| Compound | Symmetry | Case | Theory | Remark | Result | measured |
|---|---|---|---|---|---|---|
| rocksalt LaTe | Fm-3m | biaxially strained by +1.5% in the (110) plane | r2SCAN | - | density 6.370 g/cm^3; mean NN distance 3.248 angstrom; d_min(Te–first shell) 3.248 angstrom; d_max from Te to its first coordination shell 3.294 angstrom; relative change in the (110) interplanar spacing -1.380 % | unstrained LaTe (cubic, Fm-3m): density = 6.68 g/cm³ (theoretical density) |
| KSbCuO3 | Imm2 | - | PBE | - | mean density of states in a window of roughly ±0.2 eV centred on E_F 0.214 states/eV per atom | - |
| ScI3O9 | P6_3 | - | r2SCAN | doubtful: this method may have relaxed the cell to another structure than the given one | V/N 16.0 A^3/atom | ScI3O9 (R-3): volume = 14.67 Å³/atom (diffraction) |
| Sr3ReH7 | P63/mmc | -1.5% uniaxial strain along [0001] | PBEsol | - | electron effective mass 0.93 mₑ | - |